Simulation summary

PET-MAD-S 1.6 (machine-learned potential) run on CuSn4 [Ccce], -1.5% biaxial strain in the (010) plane (remark: doubtful) finished: volume = 24 Å³/atom
DFT (PBEsol) run on AlGaSc2O6 [R3, #146] finished: mean electron mass = 2.46 m_e
Stillinger-Weber (force field) run on ZnHgSeTe [R3m, #160] finished: bulk modulus = 53 GPa
HSE06@PBE run on GeSiO4 [Cmmm, #65], +1% (001) biaxial strain finished: calculated band gap = 4.9 eV
GFN1-xTB (tight binding) run on Mo3WS6Se2 [Cm, #8], at 4 gigapascals (remark: doubtful) finished: mean electron mass = 1.12 m_e
HSE06 hybrid DFT run on ZrC [F-43m, #216], with the lattice vectors of SnC finished: calculated smallest direct gap = 1.201 eV
MACE-MPA-0 (machine-learned potential) run on PtIrO4 [Cmmm, #65], ε_[100] = -1%, uniaxial finished: energy relative to the unstrained cell = 1.014 meV/atom, uniaxial stress, positive in tension = -2.930 GPa
DFT-LDA run on CrPbO3 [Pm-3m, #221] (remark: not the ground state) finished: density of states within about 0.2 eV of the Fermi level = 0.674 states/eV per atom, spin polarisation near the Fermi level = 74.79 %, largest spin moment on one atom = 1.659 μB; vs experiment: ordered moment 2.2 μB (cubic perovskite, powder, for Cr, neutron diffraction)